Calculated properties

1. (001)-oriented scheelite-type CaMoO4 surface, slab thickness = 8.5 Å: PBEsol computed smallest direct gap 3.367 eV; vs measured: bulk CaMoO4 (tetragonal scheelite, I41/a): band gap = 3.79 eV (powder, UV-vis diffuse reflectance)
2. stannite Ag2CdGeSe4 (No. 121): r2SCAN computed smallest direct gap 0.291 eV
3. (010)-oriented monoclinic ordered Mg0.25Cd0.75S0.25Se0.75 surface (No. 8), slab thickness = 10.6 Å: PBEsol+D3(BJ) computed smallest direct gap 1.694 eV
4. BaSrZnP2 (Cmc21), (100) surface, 8.5 Å film: sX-LDA computed smallest direct gap 0.860 eV
5. MgZn2WN4 (I-42m), (100) surface, 7.0 Å film: HSE06 computed smallest direct gap 1.003 eV
6. tetragonal ordered ZnSe0.5Te0.5 (No. 122): SOGGA computed smallest direct gap 1.020 eV; vs measured: ZnSe0.5Te0.5 (alloy, F-43m): band gap = 2.12 eV
7. (100)-oriented tetragonal CdZn2STe2 surface (No. 119), slab thickness = 4.2 Å: r²SCAN+D3(BJ)-ATM computed smallest direct gap 1.966 eV
8. (001)-oriented orthorhombic Sc2Se3 surface (No. 70), slab thickness = 22.8 Å: HSE06 computed smallest direct gap 1.682 eV; vs measured: bulk Sc2Se3 (Fddd): band gap = 2.13 eV
9. (100)-oriented tetragonal ordered PbS0.8Se0.2 surface (No. 87), slab thickness = 9.4 Å: HSE06 computed smallest direct gap 1.652 eV
10. (110)-oriented half-Heusler HfRhAs surface, slab thickness = 12.7 Å: r²SCAN+SOC (remark: doubtful: the gap is so narrow that the bands may be crossed or inverted) computed smallest direct gap 0.044 eV
11. orthorhombic GaAl2PSb2 (No. 44): GW (G₀W₀@r²SCAN) computed smallest direct gap 1.422 eV
12. (100)-oriented α-cristobalite GeO2 surface, slab thickness = 10.0 Å: r2SCAN computed smallest direct gap 4.047 eV; vs measured: bulk GeO2 (rutile, P42/mnm): band gap = 4.68 eV (10 K, optical absorption)
13. In4GaAs5 (R3m), (11-20) surface, 8.5 Å film: PBEsol computed smallest direct gap 0.898 eV; vs measured: Ga0.2In0.8As (alloy, F-43m): band gap = 0.51 eV (film, 300 K, direct, epitaxial single crystal on (100) GaAs, n = 1e17 to 1e18 cm-3, electroreflectance)
14. trigonal TeP2O6F2 (No. 147): N12-SX computed smallest direct gap 5.369 eV, hole mass (harmonic mean over directions) 2.894 m_e
15. (100)-oriented orthorhombic BaCrO4 surface (No. 62), slab thickness = 4.5 Å: r²SCAN+rVV10+SOC computed smallest direct gap 3.449 eV; vs measured: bulk BaCrO4 (Pnma): band gap = 2.63 eV (powder, UV-visible diffuse reflectance)
16. (100)-oriented tetragonal AgInGeO4 surface (No. 82), slab thickness = 8.1 Å: HSE06 computed smallest direct gap 2.403 eV
17. monoclinic Sb2SeTe2 (No. 10): HSE06+D3 computed smallest direct gap 0.494 eV; vs measured: Sb2SeTe2 (alloy, R-3m): band gap = 0.24 eV (300 K, infrared transmission)
18. Mg2Cd3S3Te2 (R3m), (11-20) surface, 8.5 Å film: WC computed smallest direct gap 1.747 eV
19. Ca2AuO2Br (R-3m), (11-20) surface, 9.4 Å film: HSE06 computed smallest direct gap 3.467 eV
20. tetragonal NaMg2AlSe4 (No. 121): SOGGA computed smallest direct gap 2.435 eV
21. Ga4N3P, film, in (11-20) orientation,, slab thickness of about 8 Å, indexed in the ordered cell, P atoms nearest the surface replaced with Sb: HSE06 computed smallest direct gap 1.232 eV
22. (010)-oriented orthorhombic Cs2CaClI3 surface (No. 71), slab thickness = 6.0 Å: r²SCAN+D3(BJ) computed smallest direct gap 4.812 eV
23. orthorhombic Pb4SnTe5 (No. 71): HSE03 computed smallest direct gap 0.797 eV; vs measured: Pb0.8Sn0.2Te (alloy, Fm-3m): band gap = 0.21 eV (300 K, p-type, near-surface region, from extrapolation of capacitance curve, electrolyte capacitance-voltage)
24. (010)-oriented monoclinic ordered Cs0.4Li0.6Br surface (No. 12), slab thickness = 6.5 Å: HISS+SOC computed smallest direct gap 5.405 eV
25. rhombohedral KTlO2 (No. 166): HSE06 computed smallest direct gap 2.222 eV
26. (11-20)-oriented trigonal ordered In0.5Ga0.5As0.25Sb0.75 surface (No. 156), slab thickness = 4.4 Å: HSE06 computed smallest direct gap 2.057 eV
27. monoclinic ScNbO4 (No. 15): vdW-DF2 computed smallest direct gap 3.476 eV; vs measured: ScNbO4 (P2/c): optical gap = 4.8 eV (from a fit with excitons, not a Tauc plot, at room temperature, by diffuse reflectance, on a powder)
28. (010)-oriented orthorhombic LiSrAs surface (No. 62), slab thickness = 9.0 Å: HSE06 computed smallest direct gap 1.541 eV
29. monoclinic ordered W0.5Mo0.5S0.5Se1.5 (No. 11): LDA computed smallest direct gap 1.276 eV
30. MgZnSe2 (Pmc21), (010) surface, 21.3 Å film: HSEsol computed smallest direct gap 2.879 eV
31. trigonal RaCd2P2 (No. 164): HSE06 computed smallest direct gap 1.204 eV, hole mass (harmonic mean over directions) 0.197 m_e
32. (100)-oriented tetragonal ordered AgIn0.5Ga0.5Te2 surface (No. 121), slab thickness = 6.3 Å: HSE06 computed smallest direct gap 1.686 eV; vs measured: AgIn0.5Ga0.5Te2 (alloy, I-42d): band gap = 1.16 eV (film, 295 K, optical absorption edge)